1. orthorhombic FNb2O7Sb in Cmmm, no. 65, biaxially strained by -3% in the (001) plane: mBJ theoretical smallest direct gap 3.360 eV
2. CaYB2Se6 in R-3: r2SCAN density 3.940 g/cm³, mean distance to the nearest neighbour 2.137 Å, lattice constant a 6.493 Å, lattice constant c 21.63 Å, mean distance from the Se site to its first shell of neighbours 1.945 Å
3. monoclinic Ag10AlCd in C2/m, no. 12, biaxially strained by -0.75% in the (010) plane: r2SCAN longest distance from Cd to its first shell of neighbours 2.978 Å, strain normal to the (010) plane 0.814 %
4. Fe3Pt2 in P-3m1: MACE-MPA-0 (machine-learned potential) (remark: without LO-TO splitting) highest zone-center phonon 234 cm⁻¹
5. monoclinic AgNa2S6Tl3 in C2/m, no. 12, biaxially strained by +0.75% in the (001) plane: PBEsol theoretical band gap 0.15 eV
6. monoclinic ordered Ta0.2Nb0.8 in C2/m, no. 12: MACE-MPA-0 (machine-learned potential) shear modulus (Hill average) 25.42 GPa, Young's modulus (Hill average) 72.66 GPa, Poisson's ratio (Hill average) 0.429, longitudinal speed of sound in a polycrystal 4.526 km/s, transverse speed of sound in a polycrystal 1.592 km/s, elastic Debye temperature 204.4 K; vs measured: Ta0.2Nb0.8 (alloy, Im-3m): Debye temperature 257 K (calorimetric, low-temperature specific heat)
7. monoclinic C5FeO5 in C2/c, no. 15: r2SCAN+D3(BJ) (remark: doubtful) hole mass (harmonic mean over directions) 6.370 m_e
8. Ti4CoNi3Si4 in Pm: mBEEF theoretical band gap 0.00 eV
9. monoclinic Cl4KSb in C2/m, no. 12: SevenNet-0+D3(BJ) (machine-learned potential) volume 29.4 Å³ per atom
10. tetragonal Fe2Ge2U in I4/mmm, no. 139, [001] axis strained uniaxially by +1%: PBEsol (remark: doubtful) density of states within about 0.2 eV of the Fermi level 1.352 states/eV per atom
11. rhombohedral InScSeTe2 in R-3m, no. 166: PET-OMat-S (machine-learned potential) (remark: doubtful: it includes the strain energy of another functional's geometry) formation energy -0.80 eV per atom
12. rhombohedral copper(II) oxide (CuO) in R3m, no. 160: rSCAN density of states within about 0.2 eV of the Fermi level 1.153 states/eV per atom
13. cinnabar-type cadmium telluride, +3.6% [11-20]/[0001] shear strain: WC onset of strong absorption (10 per μm) 2.047 eV, reflectance at 589 nm 44.35 %, refractive index at 589 nm 4.900, extinction coefficient at 589 nm 0.643, refractive index at 193 nm 1.083, extinction coefficient at 193 nm 1.954; vs measured: unstrained CdTe (F-43m): refractive index 2.7 (mid-IR optics)
14. Sn2N2Se in P63/mmc: HSE03 theoretical band gap 0.00 eV
15. tetragonal O7Sc2Sr3 in I4/mmm, no. 139, biaxially strained by +0.75% in the (001) plane: r2SCAN volume 14.7 Å³ per atom
16. rhombohedral Pb4Se5Sn in R-3m, no. 166: optB88-vdW theoretical smallest direct gap 0.327 eV
17. HfZrPtS6 in Cm: BEEF-vdW (remark: doubtful: it includes the strain energy of another functional's geometry) formation energy -1.16 eV per atom
18. Pd2Cu3In2 in C2/m: PBEsol elastic Debye temperature 248.3 K
19. rhombohedral N7Nb2Ti3V2 in R3m, no. 160: r2SCAN volume 9.6 Å³ per atom
20. monoclinic Ba3Se6Ta in C2/m, no. 12: LDA density of states within about 0.2 eV of the Fermi level 0.651 states/eV per atom
21. Ti2V2C3 in R3m: PBEsol formation energy -0.66 eV per atom
22. WOBrCl3 in P1: rev-vdW-DF2 formation energy -1.31 eV per atom
23. monoclinic ordered Ga0.875Al0.125As0.25Sb0.75 in Pm, no. 6: HSE06 theoretical band gap 0.43 eV
24. monoclinic CuFeO4Sr2 in C2/m, no. 12, P = 4.5 GPa: CHGNet 0.3.0 (machine-learned potential) (remark: doubtful: it relaxed to a cell whose proportions differ from the given one's by over 8%) volume 14.2 Å³ per atom
25. InSeS in P21/c: r2SCAN electron effective mass 0.47 electron masses
26. tetragonal Ag4Ga3MgSr2 in P-4m2, no. 115: PBEsol density of states within about 0.2 eV of the Fermi level 0.510 states/eV per atom
27. trigonal Ge2Si7Sn3 in P3m1, no. 156, biaxially strained by -2% in the (11-20) plane: r2SCAN energy relative to the unstrained cell 10.28 meV/atom, mean in-plane stress, positive in tension -3.497 GPa
28. monoclinic Cd2Pt6Si in C2/m, no. 12: PBEsol density 15.85 g/cm³, mean distance to the nearest neighbour 2.479 Å, lattice constant a 9.402 Å, lattice constant b 5.519 Å, lattice constant c 5.956 Å, β of the conventional cell 105.2 °
29. orthorhombic BiKMg2NaSb in Aem2, no. 39: HSE06 formation energy -0.58 eV per atom
30. orthorhombic Cu5Fe in Cmmm, no. 65: PET-OMat-S (machine-learned potential) formation energy 0.12 eV per atom
31. tetragonal GaMnNi2 in I4/mmm, no. 139, P = 15 GPa: LDA magnetic moment 0.90 μB per atom; vs measured: GaMnNi2 (martensite) at ambient pressure: saturation moment per atom 1 μB (approximate, read from composition map)
32. tetragonal Ir8MnRe in P4/m, no. 83, parallel spin alignment: AM05 largest spin moment on one atom 2.368 μB